DFT results

[DFT-PBEsol] Pb2WO5 in C2/m: calculated band gap = 2.8 eV; vs measured: optical gap 3.9 eV (at an unstated temperature, by ultraviolet and visible reflectance, on a powder)
[TPSS] orthorhombic ordered Ta0.5Nb0.5N in Imm2, biaxially strained by +3% in the (001) plane: volume = 12 Å^3/atom
[HSE06@PBE] monoclinic As2O7W in P21/c: calculated minimum direct energy gap = 4.220 eV
[PET-OMat-S (machine-learned potential)] Ga5Sc3N8 in P3m1 (remark: without LO-TO splitting): ω_max(Γ) = 676 1/cm
[DFT-PBEsol] In2S3, sheet (remark: doubtful): lattice constant b = 9.783 Å
[DFT-PBEsol] rhombohedral AlInN4Sc2 in R3m, biaxially strained by +1.5% in the (0001) plane: volume = 11 Å^3/atom
[PBE0] tetragonal GaInN3Y in I4mm (remark: doubtful: the step to a band edge, which was taken from another method's bands, may not hold here): calculated band gap = 1.6 eV
[DFT-PBEsol] tetragonal Co2NiRuSi8 in P4/mmm, pressurized to 8 GPa: density of electronic states g(E) within roughly 0.4 eV on either side of the Fermi level = 0.333 states/eV per atom
[DFT-PBEsol] Bi2Br9Cs3 perovskite, under uniaxial strain of +3% in the [1-100] direction: conduction-band effective mass = 0.38 m_0
[PET-OMAD-S (machine-learned potential)] tetragonal Cd2PbSe3 in I-4m2: heat of formation = -0.4 eV/atom
[GFN1-xTB (tight binding)] B3N2P in Imm2, +1.6% uniaxial strain along [100], other dimensions held: calculated band gap = 3.4 eV
[DFT-PBEsol] monoclinic C2Rh6ScTe2 in Pm: volume = 15 Å^3/atom
[rigid-ion Morse (force field)] Ruddlesden-Popper O4SnSr2 in I4/mmm, biaxially strained by +1.2% in the (100) plane: volume = 15 Å^3/atom
[MACE-MPA-0 (machine-learned potential)] cubic ordered NiIn1.25Ga0.75 in P-43m: heat of formation = -0.2 eV/atom
[DFT (r2SCAN)] Co2Ni2GeSi3 in Pm: density of electronic states g(E) within roughly 0.2 eV on either side of the Fermi level = 0.328 states/eV per atom
[GW (G₀W₀@PBE)] rock-salt CsH: calculated band gap = 4.2 eV; vs measured: band gap 4.4 eV (at zero pressure)